Computed values

MoSi2-type AlAu2, external pressure of 16 GPa
functional: DFT (PBEsol)
volume: 15 A^3/atom

PbCd5Se6 (lead cadmium selenide) (P3m1), biaxial ε∥ = +2.4%, (0001) plane
functional: r2SCAN meta-GGA
calculated Eg: 0.9 eV

PtSSe3V (P3m1)
functional: r²SCAN+D3(BJ)-ATM
remark: doubtful: it includes the strain energy of another functional's geometry
heat of formation: -0.7 eV per atom

V5B2Si (I4/mcm), -2% uniaxial strain along [001]
functional: MACE-MPA-0 (machine-learned potential)
E_strain: 4.836 meV/atom
axial stress under uniaxial loading (tensile positive): -6.861 GPa

AsGa3P2 (P3m1)
functional: DFT-LDA
heat of formation: -0.4 eV per atom

Nb6PtAu intermetallic (Pm-3), -2.4% equibiaxial strain in (001), other strain components zero
functional: DFT (PBEsol)
calculated Eg: 0.0 eV

wurtzite ZnO (P63mc), -0.5% uniaxial strain along [11-20]
functional: DFT (PBEsol)
volume: 12 A^3/atom
experiment: unstrained ZnO (P63mc): volume = 11.80 Å³/atom (diffraction)

TaN (P-6m2), on the lattice of VN
functional: DFT (PBEsol)
mean nearest-neighbour (NN) spacing: 2.048 Å
average Ta-site bond length (6 nearest neighbors): 2.048 Å

ScCrB4 (scandium chromium boride) (Pmmm)
functional: DFT (PBE)
volume: 9 A^3/atom

hexagonal close-packed Mg, biaxial ε∥ = -0.8%, (11-20) plane
functional: DFT (PBEsol)
calculated Eg: 0.0 eV
experiment: unstrained Mg (P63/mmc): band gap = 0 eV (a metal, no gap)

Cd5Hg3Te8 (cadmium mercury telluride) (Pm), Pm-ordered, unlike-pair fraction 46%
functional: HSE06 hybrid DFT
remark: doubtful: it includes the strain energy of another functional's geometry
configurational energy relative to the ordered Pm structure containing 33% unlike pairs: 0.681 meV/atom

RbLaSn2O6 (rubidium lanthanum tin oxide) (P4/mmm)
functional: MACE-MPA-0 (machine-learned potential)
lowest zone-centre optic mode frequency (negative when imaginary): 35.77 cm^-1